ZrMoSiN (R3m) was studied in LDA (remark: without LO-TO splitting), where its highest optical phonon frequency at Γ equals 580 1/cm.
MnFe2CoPt8 (Pmm2) (in the unit cell of MnFe2CoNi8) was studied in PBE, where its calculated band gap equals 0.00 eV.
TaNb2N3 (P21/m) (ε_[001] = -2%, uniaxial) was studied in PET-OMat-S (machine-learned potential), where its strain energy Es equals 3.063 meV/atom and its stress along the uniaxial loading direction (positive for tension) equals -4.522 GPa.
ZrSi2N4 (R3m) was studied in PBEsol, where its lowest optical-branch frequency at the BZ center (negative for an imaginary mode) equals 135.1 1/cm and its mean clamped-ion dielectric constant equals 7.959.
KBa4Sb3O (I4/mcm) was studied in r2SCAN+D3(BJ)-ATM, where its shear modulus (VRH average) equals 19.05 GPa, its Hill-averaged Young's modulus equals 46.88 GPa, its C11 equals 56.06 GPa, its C12 equals 12.36 GPa and its C13 equals 17.96 GPa.
OsFeNi6 (C2/m) was studied in PBE, where its density of states within about 0.2 eV of the Fermi energy equals 1.142 states/eV per atom, its degree of spin polarisation around EF equals -17.64 % and its largest single-site spin moment (m_max) equals 2.916 μ_B.
HfZrNbS6 (P3m1) (+3.6% [1-100]/[11-20] shear strain) was studied in PBE+D3(BJ), where its density of states within about 0.2 eV of the Fermi energy equals 0.291 states/eV per atom, its strain energy Es equals 4.911 meV/atom and its shear stress τ equals 2.142 GPa.
Experiment gives AuCu3 (Pm-3m) a volume of 13.08 Å³/atom (diffraction). Within PBEsol, L12 AuCu3 (Pm-3m) is found to have a mean atomic volume of 12.8 Å³ per atom.